Computed values

Within r2SCAN+rVV10, C16H4Cl4N4 (space group P-1) (-0.5% biaxial strain in the (001) plane) is found to have a me* of 4.24 m_0.
Within r2SCAN, akimotoite (MgSiO3) (space group R-3) ((11-20)-plane biaxial strain: -3%) is found to have a calculated VBM–CBM gap of 7.48 eV. Experimentally, unstrained MgSiO3 (enstatite, Pbca) has a band gap of 8.8 eV (300 K, normal-incidence specular reflectance).
Ir5CuAl4 (space group P4/mmm) was studied in WC, where its DOS within ~0.2 eV of EF equals 0.274 states/eV per atom.
Within PBEsol, Pd2Pt13 (space group P-1) is found to have a DOS within ~0.4 eV of EF of 1.526 states/eV per atom.
ZrNb2Ti3Ge2Si (space group Amm2) was studied in rMS-RPBEl, where its DOS within ~0.2 eV of EF equals 0.334 states/eV per atom.
YB (space group Cmcm) was studied in WC, where its mean atomic volume equals 17.7 Å^3/atom.
AgCu8 (space group C2/m) was studied in EAM (force field), where its Debye characteristic temperature from elastic data equals 227.4 K.
Within LDA, NbIr (space group P4/mmm) (uniaxial [001] strain of -1%) (remark: doubtful) is found to have a strain energy per atom of 1.678 meV atom⁻¹.
A sheet of CuCl2 was studied in LDA (remark: doubtful), where its WF equals 6.76 eV.
MgSn5O6 (space group P4mm) was studied in r2SCAN, where its calculated VBM–CBM gap equals 0.56 eV.
ZrRu3N4 (space group Cmmm) was studied in PBEsol, where its mean atomic volume equals 10.0 Å^3/atom.
SiGe (space group P-6m2) ((10-10)-plane biaxial strain: +0.75%) was studied in PBEsol (remark: without LO-TO splitting), where its highest optical phonon frequency at Γ equals 453 cm-1. As measured, Si0.5Ge0.5 (diamond-type random alloy, Fd-3m) has a highest zone-centre phonon of 490 cm⁻¹ (film, 300 K, Raman scattering).
Within r2SCAN, CuBr3 (space group R-3m) is found to have a mean atomic volume of 26.3 Å^3/atom.
Pt5CoAl4 (space group P4/mmm) was studied in PET-OMat-S (machine-learned potential), where its enthalpy of formation equals -0.77 eV atom⁻¹.
thortveitite-type Zn2P2O7 was studied in HSE06+BSE, where its 50th-percentile optical transition energy equals 10.73 eV.
CsGaSe3 (space group Cc) (strained +4.5% in shear between [100] and [010]) was studied in r2SCAN (remark: doubtful), where its me* equals 0.98 m_0.